Calculated properties

With r²SCAN, we obtain for Mo3Ni2AgAl15 (space group Cm) a mass per unit volume of 4.780 g/cm3, a mean distance to the closest neighbouring atom of 2.641 Å, a lattice constant a of 4.955 Å, a b lattice parameter of 8.569 Å, a unit cell dimension c of 15.11 Å and a cell angle beta (conventional cell) of 96.11 °.
Calculations on ordered Hf0.75Zr0.25Ru (space group Fmmm) with r²SCAN yield a mass per unit volume of 12.62 g/cm3, a mean distance to the closest neighbouring atom of 2.799 Å, a lattice constant a of 6.472 Å, a b lattice parameter of 9.158 Å and a unit cell dimension c of 18.31 Å.
With HSE, we obtain for CsRb2BiO4 (space group I-42m) a mass per unit volume of 4.708 g/cm3, a mean distance to the closest neighbouring atom of 2.362 Å, a lattice constant a of 6.904 Å, a unit cell dimension c of 8.537 Å and a ⟨d⟩ from the Bi site to its 4 NNs of 1.996 Å.
Calculations on Co4In3Sn3 (space group P2/c) with r²SCAN yield a mass per unit volume of 8.979 g/cm3, a mean distance to the closest neighbouring atom of 2.585 Å, a lattice constant a of 5.263 Å, a b lattice parameter of 8.722 Å, a unit cell dimension c of 7.543 Å and a cell angle beta (conventional cell) of 90.06 °.
With GGA-PBEsol, we obtain for Ag4Pt3 (space group Imm2) a mass per unit volume of 15.28 g/cm3, a mean distance to the closest neighbouring atom of 2.769 Å, a lattice constant a of 2.777 Å, a b lattice parameter of 4.050 Å, a unit cell dimension c of 19.65 Å and a ⟨d⟩ from the Ag site to its 12 NNs of 2.821 Å.
Calculations on Ag2HgPbS2Te2 (space group C2) with r²SCAN yield a mass per unit volume of 6.589 g/cm3, a mean distance to the closest neighbouring atom of 2.605 Å, a lattice constant a of 13.81 Å, a b lattice parameter of 6.152 Å, a unit cell dimension c of 6.218 Å and a cell angle beta (conventional cell) of 115.9 °.
With r²SCAN, we obtain for FeInO4 (space group I4_1md) a mass per unit volume of 5.913 g/cm3, a mean distance to the closest neighbouring atom of 1.855 Å, a lattice constant a of 6.517 Å, a unit cell dimension c of 6.206 Å and a ⟨d⟩ from the In site to its 6 NNs of 2.115 Å.
Calculations on EuHg2 (space group P6/mmm) with GGA-PBEsol yield a mass per unit volume of 12.31 g/cm3, a mean distance to the closest neighbouring atom of 3.031 Å, a lattice constant a of 4.968 Å, a unit cell dimension c of 3.490 Å and a ⟨d⟩ from the Hg site to its 3 NNs of 2.868 Å. In experiments on it, a = 4.97, c = 3.705 Å (diffraction).
With rVV10, we obtain for C3H12GaN (space group R3m) a mass per unit volume of 1.404 g/cm3 and a mean distance to the closest neighbouring atom of 1.234 Å.
With r²SCAN, we obtain for PbGe4Se3Te2 (space group I4mm) a mass per unit volume of 6.187 g/cm3, a mean distance to the closest neighbouring atom of 2.682 Å, a lattice constant a of 4.166 Å, a unit cell dimension c of 30.61 Å and a ⟨d⟩ from the Pb site to its 6 NNs of 3.071 Å.
With r²SCAN, we obtain for coloradoite (mercury telluride) (-3% biaxial strain in the (110) plane) a mass per unit volume of 7.905 g/cm3, a mean distance to the closest neighbouring atom of 2.816 Å, a d_min(Te–first shell) of 2.816 Å, a longest Te bond length in the first coordination shell of 2.829 Å and a strain along the (110) plane normal of 2.913 %. When unstrained HgTe (F-43m) is measured, the density is 8.17 g/cm³.
Calculations on Ti5Nb4Al (space group P4/mmm) with r²SCAN yield a mass per unit volume of 6.170 g/cm3, a mean distance to the closest neighbouring atom of 2.800 Å, a lattice constant a of 3.281 Å, a unit cell dimension c of 15.95 Å and a ⟨d⟩ from the Nb site to its 14 NNs of 3.005 Å.
Calculations on AlAgMo2O8 (space group P-3m1) with HSE yield a mass per unit volume of 4.354 g/cm3, a mean distance to the closest neighbouring atom of 1.828 Å, a lattice constant a of 5.553 Å, a unit cell dimension c of 6.495 Å and a ⟨d⟩ from the Al site to its 6 NNs of 1.892 Å.
Calculations on In2Al4P3As3 (space group P3m1) with r²SCAN yield a mass per unit volume of 3.880 g/cm3, a mean distance to the closest neighbouring atom of 2.433 Å, a lattice constant a of 4.039 Å, a unit cell dimension c of 19.85 Å and a ⟨d⟩ from the As site to its 4 NNs of 2.516 Å.
With r²SCAN, we obtain for TaPtNi2 (space group P4/mmm) a mass per unit volume of 15.37 g/cm3, a mean distance to the closest neighbouring atom of 2.632 Å, a lattice constant a of 3.857 Å, a unit cell dimension c of 3.582 Å and a ⟨d⟩ from the Pt site to its 12 NNs of 2.664 Å.
Calculations on Cu2CaGeTe4 (space group I-42m) with r²SCAN yield a mass per unit volume of 5.124 g/cm3, a mean distance to the closest neighbouring atom of 2.674 Å, a lattice constant a of 6.527 Å, a unit cell dimension c of 11.41 Å and a ⟨d⟩ from the Ca site to its 4 NNs of 3.060 Å.